Simulation summary

compound; space group; case; theory; remark; result; expt.
TiRu2IrO8; P2/m; +0.8% uniaxial strain along [100]; SevenNet-0 (machine-learned potential); -; "strain energy per atom 0.188 meV per atom; σ_uniaxial (tensile > 0) 0.694 GPa"; -
SnSSe; -; sheet, +2.25% uniaxial strain in its plane, at right angles to a shortest lattice vector; MS2; -; theoretical E_gap 1.02 eV; -
Cd1 S1 Se1 Zn1; #156; +3.6% uniaxial strain along [0001], other dimensions held; HSEsol; -; theoretical E_gap 1.37 eV; Cd0.5Zn0.5S0.5Se0.5 (wurtzite, P63mc): band gap 2.45 eV (film, 300 K, optical transmission)
Mo1 Te4 W1; #187; -1.5% biaxial strain in the (0001) plane, other dimensions held; GLLB-SC; -; theoretical Eg^dir 1.328 eV; -
C1 O6 Si2; #5; -1.2% uniaxial strain along [010]; PBE+D3; -; theoretical E_gap 6.54 eV; -
Pb2SnTiO6; P21/c; -; DFT (PBEsol); -; minimum optical phonon frequency ω_min at the Γ point (imaginary modes negative) -167.3 cm-1; -
Nb2 O8 Ta1 V1; #35; -1.5% biaxial strain in the (001) plane; r2SCAN meta-GGA; doubtful: two programs disagree under PBEsol; longest center-to-vertex distance in the V coordination polyhedron 2.093 Å; -
c-HfO₂; -; -; r2SCAN meta-GGA; -; E_f -3.85 eV/atom; HfO2 (phase not stated): formation enthalpy -1140 kJ/mol (298 K)